First-principles data

| Compound | Symmetry | Case | Method | Remark | Result | experiment |
|---|---|---|---|---|---|---|
| β-cristobalite silica | I-42d, tetragonal | - | CHGNet 0.3.0 (machine-learned potential) | - | average volume per atom 15.8 Å³ per atom | SiO2 (P3221): volume 12.55 Å³/atom (diffraction) |
| Pd2AuTe6 | P-31m | +2.4% biaxial strain in the (0001) plane | r2SCAN+rVV10 | - | electronic density of states near the Fermi level (within about 0.2 eV) 0.507 states/eV per atom; E(ε) − E(0) 10.03 meV per atom; average in-plane stress (tensile positive) 2.683 GPa | - |
| ordered In0.125Al0.875As0.875P0.125 | Cm, monoclinic | - | PET-MAD-S 1.6 (machine-learned potential) | - | average volume per atom 23.2 Å³ per atom | - |
| ReZr2Te6 | C2/m, monoclinic | - | DFT (LDA) | doubtful | electron spin polarization in an energy window around EF 2.61 %; highest spin magnetic moment among all atomic sites 0.268 μB | - |
| Hf2VSe6 | P-31m, trigonal | - | BEEF-vdW | - | average volume per atom 25.8 Å³ per atom | - |
| rocksalt indium phosphide | - | - | mTASK | - | electronic density of states near the Fermi level (within about 0.2 eV) 0.467 states/eV per atom; average band velocity magnitude at EF 7.356 10⁵ m/s | - |
| Ni3CoTi4 | P-1, triclinic | ordered, space group P-1, 50% unlike pairs | DFT (r2SCAN) | - | electronic density of states near the Fermi level (within about 0.4 eV) 0.723 states/eV per atom; energy difference ΔE with respect to the Cm arrangement having 50% dissimilar-atom pairs -2.282 meV per atom | - |
| Au4Mo | C2/m, monoclinic | (010) in-plane biaxial strain of +2% | PET-OMat-S (machine-learned potential) | - | average volume per atom 17.6 Å³ per atom | - |
| CH3SiNO | Pnma | - | r2SCAN+rVV10 | - | computed min. direct gap 6.214 eV | - |
| Fe2Pt5Zn | I4/mmm | - | DFT (LDA) | doubtful: it includes the strain energy of another functional's geometry | heat of formation -0.24 eV/atom | - |
| Sn4SbAs2 | Fmm2, orthorhombic | - | DFT (r2SCAN) | - | electronic density of states near the Fermi level (within about 0.4 eV) 0.318 states/eV per atom | - |
| IrFeTaTi | F-43m, cubic | - | DFT (LDA) | - | heat of formation -0.48 eV/atom | - |
| Zr2GeP3 | P-4m2 | - | rSCAN | - | electronic density of states near the Fermi level (within about 0.2 eV) 0.299 states/eV per atom | - |
| L12 Pd3Cr | - | - | DFT-PBEsol | - | computed E_gap 0.00 eV | - |
| alpha-SnSe | Pnma | -1.5% uniaxial strain along [001] | r2SCAN+rVV10 | - | average volume per atom 27.2 Å³ per atom | unstrained SnSe (Fm-3m): volume 27.27 Å³/atom (diffraction) |
| LaPtAuAl2 | P4/nmm | - | DFT-PBEsol | - | crystallographic density Dx 9.837 g/cm³; average nearest-neighbor distance 2.676 Å; lattice constant a 4.370 Å; length of lattice vector c 10.34 Å; average first-shell bond length around the Al site 2.559 Å | - |
| PbGe3C2 | P3m1 | - | PET-OMat-S (machine-learned potential) | without LO-TO splitting | maximum zone-center phonon frequency (no LO-TO splitting) 641 1/cm | - |
| Al3RhMg2 | R-3m, rhombohedral | - | PET-MAD-S 1.6 (machine-learned potential) | - | lowest Γ-point phonon frequency excluding acoustic modes (imaginary reported as negative) 114.6 1/cm | - |
| Al4Rh3Pt | Im-3m, cubic | - | HISS | - | electronic density of states near the Fermi level (within about 0.2 eV) 0.344 states/eV per atom | - |
| CaPtO3 | Cmcm | - | DFT (r2SCAN) | - | crystallographic density Dx 8.168 g/cm³; average nearest-neighbor distance 2.087 Å; lattice constant a 3.151 Å; lattice parameter b 9.910 Å; length of lattice vector c 7.374 Å; mean distance between the calcium site and the 8 closest atoms 2.439 Å | a = 3.126, b = 9.92, c = 7.351 Å (diffraction, on the paper's own axes) |
| Cu4Ti3 | I4/mmm, tetragonal | +1.5% axial strain in the [110] direction | EAM (force field) | - | average volume per atom 14.5 Å³ per atom | unstrained Cu4Ti3 (I4/mmm): volume 13.86 Å³/atom (diffraction) |
| PbPt6Cr | P4/mmm, tetragonal | - | OFR2 | doubtful: it includes the strain energy of another functional's geometry | heat of formation -0.16 eV/atom | - |
| W2Si3Ge | Amm2 | -2.4% uniaxial strain along [100] | DFT (r2SCAN) | - | average volume per atom 13.6 Å³ per atom | - |
| AlAgCoTi | I-4m2, tetragonal | - | HSE12s | doubtful: it relaxed to a cell whose proportions differ from the given one's by over 8% | bulk modulus 111 GPa | - |